A-type Y2O3 / r²SCAN / low-frequency dielectric constant: 18.8; vs lab value: Y2O3 (Ia-3): static permittivity 15 (gate dielectric)
Mg6SeS5 (P-62m) / GGA-PBEsol / low-frequency dielectric constant: 14.1
TlHGeF6 (P1) / GGA-PBEsol / low-frequency dielectric constant: 9.0
TaNbCo2Si2 (P-4m2), under biaxial strain of +0.75% in the (001) plane / r²SCAN / low-frequency dielectric constant: 29.9
MgCdPbZnSe4 (I-4) / r²SCAN / low-frequency dielectric constant: 10.4
K3SbSe3 (R3m) / GGA-PBEsol / low-frequency dielectric constant: 9.0
Cs2GeF2Cl4 (I4/mmm), under biaxial strain of +3% in the (001) plane / r²SCAN / low-frequency dielectric constant: 5.9
BaSrMgMoO6 (F-43m) / GGA-PBEsol / low-frequency dielectric constant: 32.5
Cu4TiSe4 (I-42m) / GGA-PBEsol / low-frequency dielectric constant: 11.9
TlInCl3 (R3) / GGA-PBEsol / low-frequency dielectric constant: 14.0
MgLuAlO4 (Imma) / r²SCAN+D3(BJ) / low-frequency dielectric constant: 11.7
Sr2BeN2 (I4/mmm) / r²SCAN / low-frequency dielectric constant: 15.8
LuAgSSe (R-3m), +3% biaxial strain in the (11-20) plane, other dimensions held / r²SCAN / low-frequency dielectric constant: 37.9
post-perovskite MgGeO3, under biaxial strain of -0.5% in the (100) plane / r²SCAN / low-frequency dielectric constant: 18.7; vs lab value: unstrained MgGeO3 (Pbca): static permittivity 6.8 (polycrystal, microwave dielectric measurement)
ZnSe, uniaxial [001] strain of +3%, laterally clamped / SOGGA (remark: doubtful) / low-frequency dielectric constant: 10.6; vs lab value: unstrained ZnSe (F-43m): static permittivity 9.2 (300 K)
CsPb2F5 (I4/mmm), uniaxial [100] strain of +1.6%, laterally clamped / GGA-PBEsol / low-frequency dielectric constant: 22.9
Na2Li2SrP2 (R-3m) / SG4 (remark: doubtful) / low-frequency dielectric constant: 15.6
Al2PAs (P3m1), -1.5% uniaxial strain along [0001] / GGA-PBEsol / low-frequency dielectric constant: 11.0
AlNbO4 (P2/c) / GGA-PBEsol / low-frequency dielectric constant: 23.0; vs lab value: AlNbO4 (C2/m): static permittivity 12 (ceramic, microwave frequency)
CaZn3Se4 (Pm) / r²SCAN / low-frequency dielectric constant: 9.2
Ga4CO4 (I-4) / r²SCAN / low-frequency dielectric constant: 7.8
Zn3BiI3 (Pm) / r²SCAN+D3(BJ)-ATM (remark: doubtful) / low-frequency dielectric constant: 10.2
Ga4AlBN6 (R3), -1% [0001] uniaxial strain / r²SCAN / low-frequency dielectric constant: 9.9
SrLaNaSSe2 (Cmcm) / GGA-PBEsol / low-frequency dielectric constant: 19.4
SrIn2I4 (C2/m), at 2 GPa / GGA-PBEsol / low-frequency dielectric constant: 15.4
Ca3SrO4 (Cmmm) / GGA-PBEsol / low-frequency dielectric constant: 17.9
Fr2NaGaCl5F (I4mm) / r²SCAN / low-frequency dielectric constant: 9.2
argutite (GeO2), [001], [100] shear strain component = +5.4% / r²SCAN / low-frequency dielectric constant: 13.2; vs lab value: unstrained GeO2 (P42/mnm): static permittivity 14.5 (single crystal, in the basal plane, infrared reflectance)
Sc2S3 (R-3c), under biaxial strain of +1.6% in the (11-20) plane / GGA-PBEsol / low-frequency dielectric constant: 24.2
AuAsO4 (I-4) / GGA-PBEsol / low-frequency dielectric constant: 7.3
wurtzite ZnS (P6_3mc), [0001], [1-100] shear strain component = +1.5% / GGA-PBEsol / low-frequency dielectric constant: 8.8; vs lab value: unstrained ZnS (ZnS type): static permittivity 8.3
Be2Cd2STe3 (P-4m2) / r²SCAN / low-frequency dielectric constant: 21.4